Simulation summary

Q: What does DFT-PBE give for Be2YN2Cl (P-6m2, #187) (remark: doubtful)?
A: The hole mass (harmonic mean over directions) is 1.218 m_e.

Task: estimate the PET-OMat-S (machine-learned potential) result for Ru2RhNiAl4 (R-3m, #166).
Answer: elastic constant C44 104.2 GPa, Poisson's ratio (Hill average) 0.255, longitudinal speed of sound in a polycrystal 6.672 km/s, transverse speed of sound in a polycrystal 3.826 km/s and elastic Debye temperature 536.5 K

Task: estimate the DFT-PBEsol result for ordered GaP0.25As0.5Sb0.25 (R3m, #160).
Answer: density 5.144 g/cm³, mean distance to the nearest neighbour 2.440 Å, lattice constant a 4.049 Å, lattice constant c 39.67 Å and mean distance from the Ga site to its 4 nearest neighbours 2.482 Å

Q: What does DFT-PBEsol give for EuBi3 (P4/mmm, #123) (in the unit cell of EuSn3)?
A: The density of states within about 0.4 eV of the Fermi level is 0.883 states/eV per atom and the largest spin moment on one atom is 6.740 μB.

Task: estimate the DFT-PBE result for ordered Sn0.4Si0.6 (Cm, #8) ((001)-plane biaxial strain: +2%, cell clamped out of plane).
Answer: density of states within about 0.2 eV of the Fermi level 0.050 states/eV per atom, energy relative to the unstrained cell 8.890 meV/atom and mean in-plane stress, positive in tension 2.567 GPa

Task: estimate the PBE+U result for SrMnSi2O6 (C2/c, #15).
Answer: energy of formation -3.11 eV/atom

Task: estimate the AM05 result for GaAl4P5 (I-4m2) (+0.5% biaxial strain in the (001) plane).
Answer: volume 20.7 Å³/atom

Q: What does SevenNet-l3i5 (machine-learned potential) give for ZrWMo2N4 (P-3m1, #164)?
A: The elastic constant C44 is 101.3 GPa, the Poisson's ratio (Hill average) is 0.385, the longitudinal speed of sound in a polycrystal is 7.228 km/s, the transverse speed of sound in a polycrystal is 3.123 km/s and the elastic Debye temperature is 475.0 K.

Task: estimate the PBE+U result for MnCo3B4O12 (R-3, #148).
Answer: largest spin moment on one atom 3.300 μB

Q: What does optB88-vdW give for InAl3SbAs3 (R3m) (remark: doubtful: it includes the strain energy of another functional's geometry)?
A: The energy of formation is -0.41 eV/atom.

Q: What does DFT-PBEsol give for Bi2InN3 (P-3m1, #164)?
A: The density is 10.47 g/cm³, the mean distance to the nearest neighbour is 2.446 Å, the lattice constant a is 3.501 Å, the lattice constant c is 8.592 Å and the mean distance from the Bi site to its 6 nearest neighbours is 2.532 Å.

Q: What does DFT (LDA) give for ordered InSb0.5As0.5 (Pmm2, #25)?
A: The volume is 30.8 Å³/atom.

Task: estimate the DFT-PBE result for vanadium(III) borate (VBO3) (R-3c, #167) (in the unit cell of AlBO3).
Answer: density of states within about 0.2 eV of the Fermi level 0.341 states/eV per atom, spin polarisation near the Fermi level 100 %, shear modulus (Hill average) 111.6 GPa, Young's modulus (Hill average) 297.5 GPa, elastic constant C11 524.3 GPa and elastic constant C12 259.1 GPa

Q: What does HSE06@PBE give for ordered Sn0.5Si0.5O2 (C2, #5) (ε_biax = -1.5% in the (100) plane)?
A: The calculated smallest direct gap is 4.202 eV.

Task: estimate the DFT-PBE result for KLiVF6 (F-43m).
Answer: density of states within about 0.2 eV of the Fermi level 0.804 states/eV per atom, spin polarisation near the Fermi level 100 % and largest spin moment on one atom 1.055 μB

Q: What does GFN1-xTB (tight binding) give for WNbS2Se2 (P3m1, #156) (ε_biax = +3% in the (0001) plane)?
A: The volume is 18.5 Å³/atom.

Task: estimate the rigid-ion Morse (force field) result for ZnO (Cmc21).
Answer: volume 11.6 Å³/atom
As measured, ZnO (P63mc) has a volume of 11.80 Å³/atom (diffraction).

Task: estimate the DFT-PBEsol result for GeInSbS4 (I-4m2) (on the lattice of GeBiSbS4) (remark: doubtful).
Answer: density of states within about 0.2 eV of the Fermi level 0.094 states/eV per atom

Task: estimate the DFT (LDA) result for CdNiF4 (P4/mmm, #123) (remark: not the ground state).
Answer: net moment 0.00 μB/atom

Q: What does DFT (r2SCAN) give for 2H-copper(I) aluminate (ε_biax = -1.2% in the (0001) plane) (remark: without LO-TO splitting)?
A: The top optical phonon is 878 cm-1.
In experiments on unstrained CuAlO2 (delafossite, R-3m), the highest zone-centre phonon is 767 cm⁻¹ (powder, Raman spectroscopy).

Task: estimate the PET-MAD-S 1.6 (machine-learned potential) result for ordered Ga0.125Al0.875P (Pm, #6).
Answer: energy of formation -0.70 eV/atom

Task: estimate the PET-MAD-S 1.6 (machine-learned potential) result for Cu3CoNi2P3 (Amm2, #38) (ε_biax = -1.5% in the (010) plane).
Answer: volume 11.3 Å³/atom

Q: What does DFT-PBEsol give for GaAlN2 (P3m1) (+1.5% uniaxial strain along [1-100]) (remark: without LO-TO splitting)?
A: The top optical phonon is 695 cm-1.

Q: What does DFT (r2SCAN) give for a nanosheet of ordered Bi2S0.5Se2.5 (remark: doubtful)?
A: The electron affinity is 4.91 eV.

Q: What does DFT (r2SCAN) give for cubic aluminum trifluoride (ε_biax = -2% in the (001) plane)?
A: The volume is 11.2 Å³/atom.
Experimentally, unstrained AlF3 (R-3c) has a volume of 10.92 Å³/atom (diffraction).

Q: What does PET-MAD-S 1.6 (machine-learned potential) give for B20 cobalt monosilicide (P213, #198) (ε_biax = +1.5% in the (111) plane)?
A: The energy relative to the unstrained cell is 6.146 meV/atom and the mean in-plane stress, positive in tension is 6.062 GPa.

Q: What does PET-OMAD-S (machine-learned potential) give for In2Ga3N2As3 (Imm2)?
A: The shear modulus (Hill average) is 39.66 GPa, the Young's modulus (Hill average) is 103.2 GPa, the Poisson's ratio (Hill average) is 0.301, the Vickers hardness (empirical estimate) is 5.988 GPa, the longitudinal speed of sound in a polycrystal is 4.850 km/s and the transverse speed of sound in a polycrystal is 2.589 km/s.

Task: estimate the MACE-MPA-0 (machine-learned potential) result for AuZnAl (F-43m, #216).
Answer: energy of formation -0.28 eV/atom

Task: estimate the DFT-PBE result for TaNbCN (P3m1, #156) (+0.5% uniaxial strain parallel to [1-100]).
Answer: calculated band gap 0.00 eV

Task: estimate the DFT-PBEsol result for VC (P-6m2) (+1% biaxial strain in the (0001) plane).
Answer: calculated band gap 0.00 eV
Experimentally, unstrained VC (NaCl type, Fm-3m) has a band gap of 0 eV (a metal, no gap).

Task: estimate the DFT (r2SCAN) result for LiPdGaCl6 (P-31c, #163).
Answer: lattice constant a 6.133 Å, lattice constant c 11.08 Å, density 3.643 g/cm³ and mean distance to the nearest neighbour 2.408 Å

Q: What does RPBE give for In2GaAsSb2 (P3m1, #156) (external pressure of 1.5 GPa) (remark: without LO-TO splitting)?
A: The top optical phonon is 204 cm-1.